First-principles data

| crystal | symmetry | system | method | theoretical band gap [eV] | measured |
|---|---|---|---|---|---|
| CaSnF6 | P312 | at 8 GPa | HSE06 | 8.14 | - |
| orthorhombic TaNbSiGe | Pmm2, No. 25 | - | HSE03 | 0.00 | - |
| NbRuCu4 | F-43m | - | M06-SX | 0.00 | - |
| hexagonal WMoS4 | P-6m2, No. 187 | -1% uniaxial deformation along [11-20] | LDA | 0.85 | unstrained WMoS4 (alloy, P63/mmc): band gap = 1.4 eV (photoluminescence at ambient conditions) |
| tetragonal Cu2AgAl3 | P4/mmm, No. 123 | - | HSE06 | 0.00 | - |
| rhombohedral KRhF6 | R-3, No. 148 | at 10 GPa | MS0 | 0.35 | - |
| monoclinic YCuS2 | P2/m, No. 10 | - | HSE06 | 2.13 | - |
| Cd2Mg4S5Se | R3m | - | r2SCAN+D3(BJ) | 2.49 | - |
| triclinic LiCdInSe3 | P1, No. 1 | - | PBEsol | 1.05 | - |
| NiAgCu3 | Imm2 | -3% biaxial strain in the (001) plane | HSE06 | 0.00 | - |
| tetragonal zirconium monosulfide | P4/nmm, No. 129 | (110) in-plane biaxial strain of -1.6% | optB88-vdW | 0.00 | unstrained ZrS (NaCl type, Fm-3m): band gap = 0 eV (a metal, no gap) |
| NaH2N | P-421m | - | HSE06+D3 | 4.06 | - |
| monoclinic TiVMoSnS8 | P2/m, No. 10 | - | LDA | 0.00 | - |
| cubic magnesium telluride | Fm-3m, No. 225 | - | LDA | 0.35 | MgTe (F-43m): band gap = 3.5 eV (quoted in the Experimental column of Table 1) |
| tetragonal CuIn2AsSe2 | I-4m2, No. 119 | - | HSE06 | 0.48 | - |
| monoclinic Ag2Ga2TeSe3 | C2, No. 5 | - | HISS | 1.83 | - |